Within HISS, In (space group I4/mmm) (-1% uniaxial strain along [001]) is found to have a theoretical energy gap of 0.0 eV. In the lab, unstrained In (I4/mmm) shows a band gap of 0 eV (a metal, no gap).
Within r²SCAN, Ca2 O4 Ti1 (space group Pbam, no. 55) is found to have a theoretical energy gap of 3.1 eV.
Al2 In1 Sb3 (space group I-4m2, no. 119) was studied in DD-r2SCANH, where its theoretical energy gap equals 1.5 eV.
Within r²SCAN, ordered SrS<sub>0.5</sub>Se<sub>0.5</sub> (space group R-3m, no. 166) is found to have a theoretical energy gap of 2.7 eV.
Within HSE, As5 Ga4 In2 P1 (space group Pmm2, no. 25) (-3.6% uniaxial strain along [001], other dimensions held) is found to have a theoretical energy gap of 1.2 eV.
B2 Ba2 Ca1 S1 Se5 (space group P1, no. 1) was studied in HSE, where its theoretical energy gap equals 2.7 eV.
Within r2SCAN0, Bi1 O6 Sb1 Sr1 (space group P312, no. 149) is found to have a theoretical energy gap of 4.3 eV.
Ag2 Ca1 Se4 Sn1 (space group I-4, no. 82) was studied in GW (G0W0 from r2SCAN), where its theoretical energy gap equals 1.6 eV.
Within HSE, NaCl-type BaTe is found to have a theoretical energy gap of 2.3 eV.
Within GGA-PBEsol, ordered CaTe<sub>0.6</sub>S<sub>0.2</sub>Se<sub>0.2</sub> (space group Cm, no. 8) is found to have a theoretical energy gap of 1.3 eV.
La1 Se2 (space group C2/m, no. 12) was studied in MS1, where its theoretical energy gap equals 1.7 eV. Experiment gives La1 Se2 (P21/c) a band gap of 1.06 eV (film, optical transmission).
Within WC, Ca1 N1 Pd1 (space group P4/mmm, no. 123) is found to have a theoretical energy gap of 0.0 eV.
Within MN15, ordered Sc<sub>0.5</sub>In<sub>0.25</sub>Al<sub>0.25</sub>N (space group Pm, no. 6) (+1.5% biaxial strain in the (010) plane, other dimensions held) is found to have a theoretical energy gap of 4.3 eV.
Within HSE, Cs1 Pb2 Rb1 S1 Te2 (space group Cm, no. 8) (+1.8% shear strain between [001] and [010]) is found to have a theoretical energy gap of 1.4 eV.
Within r²SCAN, orthorhombic PtSi (space group Pnma, no. 62) (+4.5% shear strain between [010] and [100]) is found to have a theoretical energy gap of 0.0 eV. As measured, unstrained PtSi (B31, Pnma) has a band gap of 0 eV (a metal, no gap).
Ag1 Mg2 Pt1 (space group Cmmm, no. 65) was studied in LDA, where its theoretical energy gap equals 0.0 eV.
Ag1 O4 V1 Zn1 (space group I-4, no. 82) was studied in HSE, where its theoretical energy gap equals 4.0 eV.
Within LDA, Cd1 Pt1 V6 (space group Pm-3, no. 200) (on the lattice of V6PtIn) is found to have a theoretical energy gap of 0.0 eV.
Within GGA-PBEsol, C3 Si2 Ti1 (space group P3m1, no. 156) is found to have a theoretical energy gap of 0.9 eV.
Within HISS, NiAs-type PdTe (-0.75% uniaxial strain along [0001]) is found to have a theoretical energy gap of 0.0 eV. In experiments on unstrained PdTe (P63/mmc), the band gap is 0 eV (a metal, no gap).
Within r²SCAN, ordered CsNa<sub>0.5</sub>Li<sub>0.5</sub>Se (space group P-4m2, no. 115) is found to have a theoretical energy gap of 2.9 eV.
MgCdZn2 (space group I4/mmm) was studied in HSE12, where its theoretical energy gap equals 0.0 eV.
Hg1 S1 Se2 Zn2 (space group Cm, no. 8) was studied in r²SCAN, where its theoretical energy gap equals 0.9 eV.
Within B1WC, Al1 H1 Na1 Sb1 (space group R3m, no. 160) is found to have a theoretical energy gap of 2.1 eV.
Within r2SCAN0, GaGeS (space group C2/m) (remark: doubtful) is found to have a theoretical energy gap of 1.5 eV.
SnSiGe2 (space group P3m1) (at 1.5 GPa) was studied in HSE, where its theoretical energy gap equals 0.0 eV.
Within WC, LuIr4Au (space group F-43m) (on the lattice of LuNi4Au) is found to have a theoretical energy gap of 0.0 eV.
Cd1 Ge1 In2 N4 (space group I-42m, no. 121) was studied in LDA, where its theoretical energy gap equals 0.2 eV.
BaLaPd2Ga2 (space group P-3m1) was studied in GGA-PBEsol, where its theoretical energy gap equals 0.0 eV.
Au4 Bi3 Ca4 Sb1 (space group P-43m, no. 215) was studied in HSE, where its theoretical energy gap equals 0.0 eV.
BaCa3S4 (space group Cmmm) (+3% shear strain between [001] and [100]) was studied in mTASK, where its theoretical energy gap equals 4.0 eV.
ordered Cs<sub>0.8</sub>K<sub>0.2</sub>F (space group I4, no. 79) was studied in r²SCAN, where its theoretical energy gap equals 6.2 eV.